{"formula": "Ir3Au", "sg": "Cmmm", "xc": "DFT-LDA", "average volume per atom [Å³ per atom]": 15}
{"formula": "ZnCd2C3N6", "sg": "C2/m, no. 12", "case": "under biaxial strain of +1% in the (010) plane", "xc": "DFT (PBEsol)", "average volume per atom [Å³ per atom]": 12}
{"formula": "B2Al4P5As", "sg": "P3m1, no. 156", "xc": "CHGNet 0.3.0 (machine-learned potential)", "average volume per atom [Å³ per atom]": 18}
{"formula": "ordered Mo0.125W0.875", "sg": "P4/mmm, no. 123", "xc": "DFT (PBEsol)", "average volume per atom [Å³ per atom]": 16}
{"formula": "CaZn2Si", "sg": "R-3m, no. 166", "xc": "HSE06 hybrid DFT", "average volume per atom [Å³ per atom]": 21}
{"formula": "Sr2PdAl", "sg": "R3m, no. 160", "xc": "PET-OMat-S (machine-learned potential)", "average volume per atom [Å³ per atom]": 35}
{"formula": "YSc2In3Te6", "sg": "C2/m", "xc": "DFT (PBEsol)", "average volume per atom [Å³ per atom]": 30}
{"formula": "Ti2Os", "sg": "P-3m1", "xc": "HSE06 hybrid DFT", "average volume per atom [Å³ per atom]": 15}
{"formula": "V3W5", "sg": "P4/mmm, no. 123", "xc": "DFT (PBEsol)", "average volume per atom [Å³ per atom]": 15}
{"formula": "Au3Cu", "sg": "Pm-3m, no. 221", "xc": "r2SCAN+D3(BJ)", "average volume per atom [Å³ per atom]": 16, "observed": "volume 15.76 Å³/atom (diffraction)"}
{"formula": "CsAgBr2", "sg": "R-3m", "xc": "DFT-LDA", "average volume per atom [Å³ per atom]": 30, "observed": "CsAgBr2 (Cmcm): volume 33.86 Å³/atom (diffraction)"}
{"formula": "Ba2SrAs2", "sg": "P-3m1, no. 164", "xc": "r2SCAN meta-GGA", "average volume per atom [Å³ per atom]": 37}
{"formula": "Ca2LaSe3", "sg": "C2/m, no. 12", "xc": "HSE06 hybrid DFT", "average volume per atom [Å³ per atom]": 27}
{"formula": "NaZnBN2", "sg": "I-4m2", "xc": "r2SCAN meta-GGA", "average volume per atom [Å³ per atom]": 14}
{"formula": "wurtzite BP", "sg": "P63mc, no. 186", "case": "-1.6% uniaxial strain parallel to [0001]", "xc": "GFN1-xTB (tight binding)", "average volume per atom [Å³ per atom]": 12, "observed": "unstrained BP (F-43m): volume 11.77 Å³/atom (diffraction)"}
{"formula": "MoRuAu", "sg": "Fmm2, no. 42", "xc": "HSE06 hybrid DFT", "average volume per atom [Å³ per atom]": 15}
{"formula": "Mg2BiSbO6", "sg": "R-3", "xc": "DFT-LDA", "average volume per atom [Å³ per atom]": 13}
{"formula": "Ti3RuAl2", "sg": "P4/mmm, no. 123", "xc": "DFT (PBEsol)", "average volume per atom [Å³ per atom]": 15}
{"formula": "ordered CGe0.4Si0.6", "sg": "Imm2, no. 44", "xc": "DFT (PBEsol)", "average volume per atom [Å³ per atom]": 12}
{"formula": "ZrPtPdMg", "sg": "F-43m", "xc": "HSE03", "average volume per atom [Å³ per atom]": 17}
{"formula": "RbMgCl3", "sg": "Pm-3m, no. 221", "xc": "PBEsol+D3", "average volume per atom [Å³ per atom]": 24, "observed": "RbMgCl3 (P63/mmc): volume 25.54 Å³/atom (diffraction)"}
{"formula": "BaSr3Sn2S8", "sg": "C2", "xc": "HSE06 hybrid DFT", "average volume per atom [Å³ per atom]": 29}
{"formula": "Ga2NSb", "sg": "Pmc21, no. 26", "case": "+2.4% uniaxial strain parallel to [100]", "xc": "r2SCAN meta-GGA", "average volume per atom [Å³ per atom]": 19}
{"formula": "BaCaBiBr", "sg": "R-3m", "xc": "DFT (PBEsol)", "average volume per atom [Å³ per atom]": 38}